Computed values

ordered Sc0.6In0.4N [Immm] was studied in DFT (LDA), where its cell length a equals 3.195 Å, its unit-cell parameter b equals 4.528 Å and its unit cell dimension c equals 15.88 Å. Within DFT-HSE06, a two-dimensional (2D) nanosheet of orthorhombic tin selenide [Pnma] (2 ML) (remark: doubtful: the step to a band edge, which was taken from another method's bands, may not hold here) is found to have an E_vac − E_CBM of 3.40 eV. Experiment gives SnSe (orthorhombic (GeS-type, Pnma)) an electron affinity of 4.03 eV ((100) face, photoemission plus optical absorption). Within DFT-PBE, a (010)-oriented surface of TiIrO4 [Cmmm] (t_film = 12.9 Å) is found to have a work function φ of 5.91 eV. Within PBE+D3(BJ), a two-dimensional (2D) nanosheet of BiSb3S3Te3 [Cm] (1 ML) is found to have a nearest-neighbor distance averaged over all atoms of 2.682 Å, a separation of the outermost nuclei along the surface normal of 7.437 Å, a cell length a of 4.012 Å and a unit-cell parameter b of 14.38 Å. A neutral Cu vacancy (next to 3 S) in Cu2FeSSe2 [P3m1] (36-atom cell, from the pure elements) was studied in DFT-PBEsol, where its defect formation enthalpy ΔH_f equals 0.94 eV. SrCaScVO6 [I-4] was studied in LDA+U (remark: doubtful), where its electron effective mass m* equals 1.11 mₑ. Within r2SCAN+SOC, a (001)-oriented surface of scheelite-type lead tungstate (t_film = 12.3 Å) (remark: doubtful: it includes the strain energy of another functional's geometry) is found to have a γ_surf of 0.34 J/m². Within PBE+D3(BJ), the Te(Se) defect (site 2 of 6) in TaNbSSe3 [P3m1] (1 out of 18) (remark: doubtful) is found to have a density of states within about 0.4 eV of the Fermi energy of 0.680 states/eV per atom.